HSE12s gives BaCaAuSb [F-43m] a calculated E_g (direct) of 1.157 eV.
HSE06 gives HfAuAl [F-43m] (+1% biaxial (001) strain at constant perpendicular cell length) a calculated E_g (direct) of 1.091 eV.
HSE06 gives LiCd2GaO4 [I-42m] a calculated E_g (direct) of 2.472 eV.
DD-RSH-CAM predicts that Pt2IBr3 [P1] (-3% biaxial (001) strain at constant perpendicular cell length) has a calculated E_g (direct) of 2.863 eV.
GW (G0W0@HSE06) gives TeO3 (tellurium trioxide) [R-3c] (-4.5% isotropic strain within the (11-20) plane) a calculated E_g (direct) of 4.529 eV.
evGW0@PBEsol predicts that SnClI [Pnma] has a calculated E_g (direct) of 3.512 eV.
HSE06 gives InAl3AsBi3 [Amm2] (with the lattice vectors of InAl3AsSb3) a calculated E_g (direct) of 0.410 eV.
HSE06 gives Al5AsSb4 [Imm2] (at 0.5 GPa) a calculated E_g (direct) of 1.568 eV.
HSE06 gives In2GaAlSb4 [Pm] a calculated E_g (direct) of 0.437 eV.
rSCAN predicts that LiNbO3-type zinc metatitanate has a calculated E_g (direct) of 3.325 eV. In the lab, ZnTiO3 (R-3) shows a band gap of 3.1 eV.
r2SCAN gives In4Al3P6Bi [Cm] a calculated E_g (direct) of 0.951 eV.
PBEsol gives SrCaAl2Si2O8F2 [C2] (-1.5% isotropic strain within the (010) plane) a calculated E_g (direct) of 5.347 eV.
HSE12+SOC gives Lu2OSeF2 [R-3m] (+2% biaxial strain in the (11-20) plane) a calculated E_g (direct) of 3.748 eV.
RS-DDH predicts that Ag2ZnSnS4 [I-42m] (-0.5% biaxial strain in the (110) plane) has a calculated E_g (direct) of 1.429 eV.
r2SCAN+D3(BJ) gives RbCdYBr5Cl [P1] (-1% uniaxial strain along [001]) a calculated E_g (direct) of 3.968 eV.
evGW0@r2SCAN gives In4AlAs4Sb [R3m] (under +2.25% shear between [1-100] and [11-20]) (remark: doubtful: the result may have an error that comes from the set-up or the analysis) a calculated E_g (direct) of 0.569 eV.
HSE06 predicts that hexagonal tungsten disilicide (+1% uniaxial deformation along [1-100], cell otherwise fixed) has a calculated E_g (direct) of 1.147 eV.
DD-r2SCANH gives ZnMoO4 [P2/c] a calculated E_g (direct) of 4.029 eV. Measurements on it find a band gap of 3.17 eV (powder, diffuse reflectance).
HSE06 gives ScAl3O6 [P-6m2] a calculated E_g (direct) of 4.964 eV.
HSE06 predicts that CaZrO3 (calcium zirconate) [R-3c] has a calculated E_g (direct) of 5.527 eV.
r2SCAN+rVV10 gives BiSbAlS4Cl [Cm] a calculated E_g (direct) of 1.897 eV.
HSE06 predicts that Sc2CS [R3m] (+2% isotropic strain within the (0001) plane) has a calculated E_g (direct) of 1.498 eV.
HSE06 predicts that YScAl2N4 [R3m] (-1.6% isotropic strain within the (10-10) plane) has a calculated E_g (direct) of 2.254 eV.
PBE0 predicts that periclase (magnesium oxide) (uniaxial strain ε = -0.8% along [110]) has a calculated E_g (direct) of 7.275 eV. As measured, unstrained MgO (Fm-3m) has a band gap of 7.8 eV (direct).
rMS-RPBEl gives In3Al4P4As3 [R3m] (with the lattice vectors of In3Al4P4Sb3) a calculated E_g (direct) of 0.519 eV.
HSE06 gives InGaAl4P2Bi4 [Cm] a calculated E_g (direct) of 0.302 eV and a harmonic average of the effective mass of holes over crystal directions of 0.057 m₀.
TASK predicts that rock-salt yttrium nitride [Fm-3m] (+1% isotropic strain within the (001) plane) has a calculated E_g (direct) of 1.475 eV. In experiments on unstrained YN (Fm-3m), the smallest direct gap is 1.45 eV (powder, optical absorption edge).
PBEsol predicts that Sc3GaN4 [Cmmm] (-1.5% isotropic strain within the (010) plane) has a calculated E_g (direct) of 0.384 eV.
MGGAC predicts that alpha-boron (uniaxial strain ε = +0.75% along [11-20]) has a calculated E_g (direct) of 2.449 eV. Experimentally, B (amorphous) has a smallest direct gap of 1.38 eV (film, from spectral dependence of imaginary permittivity, optical constants).
M06-SX predicts that In3AlAs4 [Pmm2] has a calculated E_g (direct) of 1.011 eV.
WC predicts that AgAlO2 (silver aluminate) [P63/mmc] (-0.75% isotropic strain within the (11-20) plane) has a calculated E_g (direct) of 2.619 eV.
HSE06 gives Mg4VSbAs6 [Cm] (with the lattice vectors of Mg4VPAs6) a calculated E_g (direct) of 0.817 eV.